Computed values

* Mn2PBr (space group R-3m): DFT-PBEsol maximum local spin moment 3.632 Bohr magnetons
* WTiO$_4$ (space group Imm2), ε$_{biax}$ = +2.4% in the (001) plane: DFT-PBEsol lattice parameter a 4.093 Å, lattice parameter b 6.702 Å, lattice parameter c 7.001 Å, density 5.113 g/cm^3, mean nearest-neighbor separation 1.868 Å, minimum first-shell coordination distance d$_{min}$ of W 1.831 Å
* YScAl$_2$O$_6$ (space group P$\bar{3}$m1), ε$_{biax}$ = +2.4% in the (10$\bar{1}$0) plane: CHGNet 0.3.0 (machine-learned potential) elastic strain energy 9.023 meV per atom, average in-plane stress (tensile positive) 5.361 GPa
* Ti4Fe2O (space group C2/m): DFT-PBE (remark: doubtful) minimum first-shell coordination distance d$_{min}$ of Fe 1.926 Å, distance from Fe to its farthest first-shell neighbor 1.926 Å
* Mn$_3$NiN (manganese nickel nitride) (space group P$\bar{4}$m2), +2.4% equibiaxial strain in (001), other strain components zero: DFT-PBEsol net spin moment 0.00 μB per atom
* ordered ScIn$_{0.5}$Ga$_{0.5}$O$_3$ (space group R3), sheared by +4.5% between the [0001] and [11$\bar{2}$0] axes: DFT-PBEsol average electron effective mass 0.46 m_0
* ordered Hf$_{0.5}$Zr$_{0.5}$O$_2$ (space group Cmmm), +3% equibiaxial strain in (001), other strain components zero: PBE0@PBE theoretical E$_g$ 6.18 eV
* α-magnesium bismuthide: r²SCANh theoretical E$_g$ 0.59 eV; vs lab value: Mg3Bi2 (amorphous): band gap 0.15 eV (film)
* La2BiAl3O9 (space group Cmmm): LAK (remark: doubtful) hole eff. mass (directional harmonic avg.) 1.354 m_0
* Ti$_2$Ag (space group I4/mmm): SevenNet-0 (machine-learned potential) volume per atom 17.5 Å³/atom
* WS3 (space group Pm-3m), +2.4% biaxial strain in the (111) plane: optB88-vdW (remark: doubtful) elastic strain energy 9.448 meV per atom
* KCu$_3$VS$_4$ (space group P$\bar{4}$3m): DFT-PBEsol volume per atom 20.5 Å³/atom
* Ga$_2$PN (space group P$\bar{4}$m2): DFT-PBE volume per atom 16.0 Å³/atom
* SiO$_2$ (silica) (space group P6$_3$22), ε$_{biax}$ = +0.75% in the (11$\bar{2}$0) plane: HSE06@PBE theoretical E$_g$ 7.22 eV; vs lab value: unstrained SiO2 (phase not stated): band gap 9.0 eV (indirect)
* vacancy-ordered double perovskite Cs2PdI6: WC volume per atom 38.2 Å³/atom
* SiGe5Sb8 (space group Pm): PET-MAD-S 1.6 (machine-learned potential) (remark: without LO-TO splitting) highest-frequency Γ mode without LO–TO splitting 342 1/cm
* ordered Ga$_{0.6}$Al$_{0.4}$P$_{0.8}$As$_{0.2}$ (space group Cm), [001] axis strained uniaxially by +3%: DFT-PBE theoretical minimum direct band gap 1.727 eV
* ordered Mg$_{0.5}$Zn$_{0.5}$O (space group P$\bar{4}$m2): DFT-PBEsol elastic stiffness coefficient c$_{33}$ 148.3 GPa, elastic stiffness coefficient c$_{44}$ 70.48 GPa, Voigt-Reuss-Hill Poisson ratio ν$_{VRH}$ 0.356, polycrystalline longitudinal sound velocity 6.661 km/s, polycrystalline transverse sound velocity 3.152 km/s, Debye temperature from elastic wave velocities 463.2 K
* FeAsO$_4$ (ferric arsenate) (space group Cmcm): PET-OMat-S (machine-learned potential) (remark: without LO-TO splitting) highest-frequency Γ mode without LO–TO splitting 845 1/cm
* Cu$_2$CdSnO$_4$ (space group C2/m): MACE-MPA-0 (machine-learned potential) G$_{VRH}$ 30.09 GPa, Young's modulus (Voigt–Reuss–Hill average) 81.52 GPa, Voigt-Reuss-Hill Poisson ratio ν$_{VRH}$ 0.354, polycrystalline longitudinal sound velocity 4.740 km/s, polycrystalline transverse sound velocity 2.250 km/s, Debye temperature from elastic wave velocities 307.3 K
* GaAl$_2$N$_3$ (space group P$\bar{3}$m1), +2.4% equibiaxial strain in (0001), other strain components zero: DFT-PBEsol theoretical E$_g$ 1.67 eV; vs lab value: GaAl2N3 (alloy, P63mc): band gap 4.87 eV (film, optical transmittance and reflectance)
* ScFeF$_5$ (space group Cmcm): DFT (r2SCAN) maximum local spin moment 3.720 Bohr magnetons
* CoFe (space group Pm-3m), +1% uniaxial strain along [111]: DFT (LDA) net spin moment 2.15 μB per atom; vs lab value: unstrained CoFe (CuZn type, Pm-3m): saturation moment per atom 2.35 μB (0 K, ordered state)
* CuGaSeTe (space group I4mm): rev-vdW-DF2 density of states N(E) averaged over approximately E$_F$ ± 0.2 eV 0.454 states/eV per atom, mean magnitude of the group velocity on the Fermi surface 6.719 10⁵ m/s